First-principles data

1. tetragonal TiNbMo6 [P4/mmm]: SCAN theoretical band gap 0.0 eV
2. monoclinic NiPt5Cu4Ga2 [C2/m], at p = 4 GPa: r2SCAN density of states within about 0.4 eV of the Fermi level 0.399 states/eV per atom
3. trigonal Ir2Ni [P-3m1], uniaxial ε_[11-20] = +2%, ε⊥ = 0: MACE-MPA-0 (machine-learned potential) energy relative to the unstrained cell 9.330 meV/atom, uniaxial stress, positive in tension 10.62 GPa
4. rhombohedral CsRbSn2O3 [R-3m], at p = 1.5 GPa: SevenNet-l3i5 (machine-learned potential) volume 25 Å³ per atom
5. orthorhombic MgCuVO4 [Cmcm]: MS0 formation energy -2.2 eV per atom
6. Be3CdZn2S6 [P3m1]: evGW0@PBEsol theoretical smallest direct gap 3.184 eV
7. TiAg2 [P6/mmm]: BEEF-vdW elastic Debye temperature 254.0 K
8. orthorhombic ordered LuSBr0.5I0.5 [Pmm2]: PET-OMat-S+D3(BJ) (machine-learned potential) shear modulus (Hill average) 20.12 GPa, Young's modulus (Hill average) 49.14 GPa, Poisson's ratio (Hill average) 0.221
9. orthorhombic KCuS [Cmcm]: N12 lowest optical phonon at the zone centre (negative if imaginary) 73.01 cm⁻¹
10. monoclinic TaNb3B3C [Cm]: N12 formation energy -0.7 eV per atom
11. tetragonal ordered Hf0.5Ti0.5Ag [P4mm]: r2SCAN+SOC density of states within about 0.2 eV of the Fermi level 0.543 states/eV per atom, mean Fermi velocity 4.221 10⁵ m/s
12. orthorhombic Hf3NbN4 [Pmmm]: r2SCAN theoretical band gap 0.0 eV
13. rhombohedral Cd2Zn5STe6 [R3m]: PET-OMat-S (machine-learned potential) bulk modulus 40 GPa
14. WTa5C6 [C222]: PET-OMat-S (machine-learned potential) volume 14 Å³ per atom
15. monoclinic PtAu3 [C2/m], biaxially strained by -2.4% in the (001) plane: r2SCAN theoretical band gap 0.0 eV
16. Sr2AlNbO6 [Fm-3m]: HSE06 formation energy -3.2 eV per atom
17. BaCaSnF8 [Cm]: PET-MAD-S 1.6 (machine-learned potential) shear modulus (Hill average) 15.91 GPa, Young's modulus (Hill average) 43.51 GPa, highest zone-centre vibration of the computed cell 603.6 cm⁻¹, energy of mixing from Ca2SnF8 and Ba2SnF8 in the C2/m structure 18.71 meV/atom, Poisson's ratio (Hill average) 0.367, longitudinal speed of sound in a polycrystal 4.233 km/s
18. tetragonal CdNbPt2 [P4/mmm]: r2SCAN (remark: without LO-TO splitting) highest zone-center phonon frequency 226 cm⁻¹
19. rhombohedral BiAlSe3 [R3m]: HSE06+D3 theoretical band gap 1.3 eV
20. orthorhombic BaAg2GeS4 [I222]: PET-OMat-S (machine-learned potential) mean lattice thermal conductivity at 300 K 0.517 W/(m K), mean lattice thermal conductivity at 300 K with a single isotope of each element 0.519 W/(m K)
21. CdTe: PET-OMAD-S (machine-learned potential) volume 34 Å³ per atom [experiment: volume 34.01 Å³/atom (diffraction)]
22. orthorhombic ordered Hg0.25Zn0.75Se0.75Te0.25 [Pmm2]: Stillinger-Weber (force field) (remark: without LO-TO splitting) highest zone-center phonon frequency 318 cm⁻¹
23. tetragonal ordered NaGa0.5Al0.5O2 [I-4]: PBEsol theoretical band gap 3.4 eV
24. cubic MgScPtCu [F-43m]: LDA formation energy -0.7 eV per atom
25. tetragonal ZrSb2 [P4/nmm]: r2SCAN density 7.532 g/cm³, mean distance to the nearest neighbour 3.006 Å, lattice constant a 4.127 Å, lattice constant c 8.665 Å, mean distance from the Zr site to its 9 nearest neighbours 3.085 Å
26. monoclinic Pb2MgSnSe4 [P2/m]: SG4 lowest optical phonon at the zone centre (negative if imaginary) 37.96 cm⁻¹
27. rocksalt GeSe: HSE06 formation energy -0.2 eV per atom [experiment: GeSe (Pnma): formation enthalpy -0.261 eV/atom (298.15 K, fluorine combustion calorimetry)]
28. trigonal ordered Cs1.5Rb0.5NaP [P3m1]: PBEsol hole mass (harmonic mean over directions) 2.162 m_e, shear modulus (Hill average) 6.64 GPa, Young's modulus (Hill average) 16.40 GPa, highest zone-centre vibration of the computed cell 177.0 cm⁻¹, energy of mixing from Rb2NaP and Cs2NaP in the P63/mmc structure 3.297 meV/atom, Poisson's ratio (Hill average) 0.234
29. rhombohedral ordered BeZnS1.25Se0.75 [R3m]: PBEsol long-wavelength refractive index (mean over directions) 2.462, birefringence (extraordinary less ordinary index) 0.033
30. tetragonal VTi3C4 [I4/mmm]: HSE06 elastic constant C33 604.8 GPa, elastic constant C44 217.2 GPa, Poisson's ratio (Hill average) 0.195, longitudinal speed of sound in a polycrystal 10.64 km/s, transverse speed of sound in a polycrystal 6.550 km/s, elastic Debye temperature 1012 K
31. 1T-PtS2, biaxially strained by -1.5% in the (10-10) plane: GFN1-xTB (tight binding) energy relative to the unstrained cell -62.29 meV/atom, mean in-plane stress, positive in tension 2.737 GPa
32. RuIr5 [Cmmm]: HSE06 theoretical band gap 0.0 eV